DFT results

| Compound | Symmetry | System | expt. | Method | Remark | Result |
|---|---|---|---|---|---|---|
| hafnium orthosilicate | P4̄2₁m | - | HfSiO4 (I41/amd): thermal conductivity 13.3 W/(m K) (polycrystal, 97.6% dense, 303 K, laser flash and hot disk) | PBEsol | doubtful: two programs disagree under PBEsol | κl,avg (300 K) 5.703 W/(m·K); κph(300 K) perpendicular to the c axis 6.013 W/(m·K); phonon thermal conductivity along the c-axis at 300 K 5.082 W/(m·K); average κL at 300 K (isotopically pure) 5.716 W/(m·K) |
| calcium bromide | R3̄m | - | CaBr2 (Pnnm): volume 32.74 Å³/atom (diffraction) | rev-vdW-DF2 | - | volume per atom 32.3 Å³/atom |
| AlB₂GaSb₄ | Pmm2 | +3% biaxial strain in the (001) plane | - | optPBE-vdW | without LO-TO splitting | highest-frequency Γ mode without LO–TO splitting 470 cm⁻¹ |
| C₂LaRu | Cmcm | - | - | PET-OMat-S (machine-learned potential) | - | lowest q = 0 optical phonon frequency ν_opt (minus sign if imaginary) 110.2 cm⁻¹ |
| Mg7ZnGe4 | P-43m | - | - | PBEsol | doubtful: the cell and its end members may not have kept one structure | Mg₂Ge–Zn₂Ge mixing energy (Fm3̄m endmembers as reference) 9.031 meV atom⁻¹ |
| thallium aluminum molybdate | P3̄m1 | - | - | HSE06+BSE | - | ground-state direct-exciton binding energy 2.122 eV; excitation energy of the lowest-lying bright excitonic state 4.012 eV; index of refraction at 589 nm (excitons included) 1.941 |
| AlBi₂CrO₆ | R3 | - | - | HSE06 | - | maximum atom-resolved spin moment 2.569 μ_B |
| NaRbO2 | Imm2 | - | - | mBJ | - | effective mass of electrons 1.01 mₑ |
| B2 CoGa | Pm3̄m | at 3 GPa | - | SG4 | - | electronic DOS in a window of about ±0.2 eV centered on the Fermi energy 0.687 states/eV per atom; ⟨vF⟩ 2.683 10⁵ m/s |
| CdPb₆STe₆ | R3m | - | - | HSE06 | - | E_form -0.46 eV/atom |
| PtS₂Se₂Sn | P3̄m1 | +1% biaxial strain in the (0001) plane | - | LDA | doubtful: the gap is so narrow that the bands may be crossed or inverted | calculated E_gap 0.02 eV |
| AgBr₅ISr | P1 | - | - | LDA | - | electronic DOS in a window of about ±0.4 eV centered on the Fermi energy 0.389 states/eV per atom; SrAgBr₆–SrAgI₆ mixing energy (P1̄ endmembers as reference) 27.04 meV atom⁻¹ |
| AgCuNa₂Se₂ | P6̄m2 | - | - | PBEsol | - | Voigt–Reuss–Hill shear modulus 16.61 GPa; Young's modulus E in the Hill approximation 43.64 GPa; stiffness matrix element C11 108.0 GPa; stiffness matrix element C12 68.52 GPa; stiffness matrix element C13 17.40 GPa; stiffness matrix element C33 29.49 GPa |
| ordered Al₀.₇₅Ga₀.₂₅O | P1 | -2.4% uniaxial strain along [001] | - | r2SCAN | without LO-TO splitting | highest-frequency Γ mode without LO–TO splitting 772 cm⁻¹ |
| Bi₂InO₄Sc₃ | Amm2 | - | - | HSE06 | - | E_form -2.25 eV/atom |
| MoO₆Y₂ | I4̄2m | on the lattice of Lu2MoO6 | - | B1WC | - | calculated E_gap 5.04 eV |
| GaGePb | R3̄m | - | - | HSE06 | - | E_form 0.23 eV/atom |
| tungsten disulphide | R3̄m | - | WS2 (R3m): volume 17.74 Å³/atom (diffraction) | GFN1-xTB (tight binding) | - | volume per atom 16.5 Å³/atom |
| Mn4S3Se | Cm | - | - | r2SCAN+rVV10 | not the ground state | maximum atom-resolved spin moment 4.484 μ_B |
| RuSi₂Zr₂ | Immm | - | - | HSE06 | - | electronic DOS in a window of about ±0.2 eV centered on the Fermi energy 0.425 states/eV per atom |
| vanadium aluminum carbide MAX phase | P6₃/mmc | -3% uniaxial strain along [11-20] | - | SOGGA | - | lowest q = 0 optical phonon frequency ν_opt (minus sign if imaginary) 111.0 cm⁻¹ |
| Mg2NiO3 | Immm | -1.5% uniaxial strain along [100] | - | r2SCAN+SOC | - | total magnetic moment per atom 0.00 Bohr magnetons per atom |
| Cu₃Ni | Pmmm | - | - | PET-OMat-S (machine-learned potential) | - | volume per atom 11.5 Å³/atom |
| BrClF₄K₆ | C2/m | - | - | LDA | doubtful: it includes the strain energy of another functional's geometry | E_form -2.58 eV/atom |
| CaCuSr₂ | P4mm | on the lattice of Sr2CaAu | - | PBEsol | doubtful | electronic DOS in a window of about ±0.2 eV centered on the Fermi energy 0.976 states/eV per atom; ⟨vF⟩ 2.955 10⁵ m/s |
| hexagonal hafnium diboride | - | -1.5% uniaxial strain along [11-20] | - | PBEsol | - | electronic DOS in a window of about ±0.2 eV centered on the Fermi energy 0.092 states/eV per atom; strain energy per atom 4.154 meV atom⁻¹; uniaxial stress (tension positive) -9.180 GPa |
| Cd₂HgMgSe₄ | Pmm2 | - | - | r2SCAN | without LO-TO splitting | highest-frequency Γ mode without LO–TO splitting 283 cm⁻¹ |
| NbWTiC3 | Amm2 | - | - | LDA | - | electronic DOS in a window of about ±0.2 eV centered on the Fermi energy 0.664 states/eV per atom |
| MoNi | P4/mmm | on the lattice of MoIr | - | PBEsol | - | calculated E_gap 0.00 eV |
| Ag₂Cs₂SeTe | P4mm | - | - | SevenNet-0 (machine-learned potential) | - | Voigt–Reuss–Hill shear modulus 9.53 GPa; Young's modulus E in the Hill approximation 24.93 GPa; stiffness matrix element C11 46.51 GPa; stiffness matrix element C12 16.45 GPa; stiffness matrix element C13 15.67 GPa; stiffness matrix element C33 21.57 GPa |
| C₃Si₂Ti | P3m1 | +1% biaxial strain in the (10-10) plane | - | r2SCAN | - | lowest q = 0 optical phonon frequency ν_opt (minus sign if imaginary) 140.8 cm⁻¹; κl,avg (300 K) 127.3 W/(m·K); κph(300 K) perpendicular to the c axis 160.1 W/(m·K); phonon thermal conductivity along the c-axis at 300 K 61.68 W/(m·K); average κL at 300 K (isotopically pure) 144.0 W/(m·K) |
| Ti8ZnCd | Cmmm | - | - | PBEsol | doubtful: it relaxed to a cell whose proportions differ from the given one's by over 8% | electronic DOS in a window of about ±0.4 eV centered on the Fermi energy 1.203 states/eV per atom; Voigt–Reuss–Hill shear modulus 37.56 GPa; Young's modulus E in the Hill approximation 101.3 GPa; ω_max(Γ) of the simulation cell 273.2 cm⁻¹; Ti₄Zn–Ti₄Cd mixing energy (I4/mmm endmembers as reference) 14.66 meV atom⁻¹; Poisson's ratio (Voigt–Reuss–Hill average) 0.348 |